Computed values

rock-salt CaO (Fm-3m, #225)
functional: DFT (PBEsol)
shear modulus (Hill average): 80.21 GPa
Young's modulus (Hill average): 195.5 GPa
elastic constant C11: 228.5 GPa
elastic constant C12: 59.27 GPa
elastic constant C44: 77.41 GPa
Poisson's ratio (Hill average): 0.218
expt.: shear modulus = 81.2 GPa (lime, 298 K, isotropic average), Young's modulus = 181 GPa (polycrystal, 273 K), C11 = 223 GPa (NaCl type, single crystal, 298 K), C12 = 59 GPa (NaCl type, single crystal, 298 K, adiabatic), C44 = 81 GPa (single crystal, single-crystal ultrasonics), Poisson's ratio = 0.212 (rock salt, 298 K, Hill average of single-crystal constants, ultrasonic pulse)

CoAu<sub>2</sub>Zn<sub>5</sub> (I4/mmm, #139), (100) surface, 7.9 Å film
functional: HSE06 hybrid DFT
density of states within about 0.2 eV of the Fermi level: 0.250 states/eV per atom